Computed values

At the GGA-PBEsol level, tantalum niobium oxide (TaNbO5) in Cm, #8 (-2.25% biaxial strain in the (001) plane) shows a calculated E_g^dir of 3.132 eV.
According to GGA-PBE, strontium magnesium oxide (SrMgO2) in R-3m, #166 has a calculated E_g^dir of 3.232 eV.
At the GGA-PBE level, cubic double perovskite Ba2BiTaO6 shows a calculated E_g^dir of 2.626 eV. In the lab, Ba2BiTaO6 (R-3) shows a band gap of 3.2 eV (film, 40 nm, optical absorption).
According to GGA-PBE, Br1 Cl4 Li5 in Immm, #71 has a calculated E_g^dir of 5.684 eV.
At the r²SCAN level, GaB2As3 in Imm2 shows a calculated E_g^dir of 1.132 eV.
According to HSE06@PBE, Cl1 K1 O4 in I4_1/a, #88 has a calculated E_g^dir of 7.679 eV. Measurements on Cl1 K1 O4 (Pnma) find a band gap of 6.0 eV (approximate value).
According to RPBE, lithium manganese oxide (LiMnO2) in Fddd, #70 (-2.25% biaxial strain in the (001) plane) has a calculated E_g^dir of 1.280 eV.
At the PBE0+D3(BJ)-ATM level, mercury zinc sulfide (Hg4ZnS5) in R3m, #160 shows a calculated E_g^dir of 1.252 eV.
At the GGA-PBE level, sodium silver fluoride (Na3Ag2F5) in Immm, #71 (+2% uniaxial strain along [001], other dimensions held) shows a calculated E_g^dir of 1.440 eV.
According to PBEsol+D3(BJ), Ca3AsPO8 in R3m (on the lattice of Ca3SbPO8) has a calculated E_g^dir of 3.917 eV.
At the HSE06@PBE level, Cs1 H6 K1 O6 Sn1 in R3, #146 (+3% biaxial strain in the (0001) plane) shows a calculated E_g^dir of 5.467 eV.
According to GGA-PBEsol, lithium tantalum niobium oxide (Li2TaNbO6) in R-3, #148 has a calculated E_g^dir of 2.897 eV.
At the PBE0@PBE level, Li2 O4 Pb1 Si1 in P3_121, #152 shows a calculated E_g^dir of 5.075 eV.
According to HSE06@PBE, rock salt MgTe has a calculated E_g^dir of 3.109 eV. In the lab, MgTe (F-43m) shows a band gap of 3.6 eV.
At the HSE06@PBE level, Ge6 S1 Se2 Te3 in C2, #5 shows a calculated E_g^dir of 0.608 eV.
According to GW (G0W0@PBE), GeS in R3m has a calculated E_g^dir of 0.643 eV. Measurements on GeS (Pnma) find a smallest direct gap of 1.6 eV (single crystal, room-temperature absorption).
At the HSE06@PBE level, calcite-type MgCO3 (+3% biaxial strain in the (0001) plane, other dimensions held) shows a calculated E_g^dir of 7.562 eV.
At the GGA-PBE level, B2 Hg1 O6 Zr1 in R-3, #148 shows a calculated E_g^dir of 2.983 eV.
According to GW (G0W0@PBE), S1 Se2 Y2 in P-6m2, #187 has a calculated E_g^dir of 2.844 eV.
At the HSE06@PBE level, 1T-SnSe2 in P-3m1 (+1.5% uniaxial strain along [11-20]) shows a calculated E_g^dir of 1.296 eV. In experiments on unstrained SnSe2 (P-3m1), the smallest direct gap is 1.62 eV (optical measurement).
At the vdW-DF level, scandium lead niobium oxide (ScPb2NbO6) in Amm2, #38 shows a calculated E_g^dir of 2.829 eV. Experimentally, ScPb2NbO6 (alloy, Pm-3m) has a band gap of 3.2 eV (optical absorption edge).
At the HSE level, yttrium tantalum oxide (YTaO4) in Cmmm, #65 shows a calculated E_g^dir of 4.294 eV. Experimentally, YTaO4 (C2/c) has an optical gap of 5.0 eV (single crystal, absorption edge from Tauc plots of polarized transmittance).
According to SCAN, hafnium titanium oxide (HfTi3O8) in Cm, #8 (+2.25% shear strain between [100] and [010]) has a calculated E_g^dir of 3.471 eV.
At the DFT-LDA level, Si2CO6 in C2 (-1% biaxial strain in the (001) plane) shows a calculated E_g^dir of 6.514 eV.